lithium indium oxide (LiInO₂) (#141), biaxially strained by +2.4% in the (100) plane by PBEsol => static dielectric constant 24.9
In3GaSe3S, sheet, +1.5% biaxial strain in its plane by LDA (remark: doubtful) => hole mass (harmonic mean over directions) 3.768 m_e
magnesia (MgO), freestanding sheet by MS2 => electron affinity 1.82 eV
C40 NbSi2 (P6422) by PBEsol => computed band gap 0.00 eV; vs measured: band gap 0 eV (a metal, no gap)
La2Mn2O3Se2 (I4/mmm), spins ferromagnetic by PBE => lattice constant a 4.148 Å, lattice constant c 19.07 Å, density 6.008 g/cm³, mean distance to the nearest neighbour 2.378 Å; vs measured: La2Mn2O3Se2 (I4/mmm): a = 4.139 Å (powder, 295 K, combined X-ray and neutron Rietveld refinement)
Bi1 Hg1 Li2 (#216) by PBEsol => lowest optical phonon at the zone centre (negative if imaginary) 62.38 cm⁻¹
rhombohedral lanthanum gallate (#167), initial structure: R3c by PBE => density 6.992 g/cm³, mean distance to the nearest neighbour 2.087 Å, lattice constant a 5.600 Å, lattice constant c 13.46 Å, shortest distance from Ga to another atom 2.006 Å; vs measured: a = 5.543, c = 13.437 Å (trigonal); LaGaO3 (perovskite, Pnma): density 7.208 g/cm³ (from unit-cell volume)
Li5In4 (P-3m1), +1.6% uniaxial strain along [11-20] by PBEsol => density of states within about 0.2 eV of the Fermi level 0.168 states/eV per atom, energy relative to the unstrained cell 0.801 meV/atom, uniaxial stress, positive in tension 1.014 GPa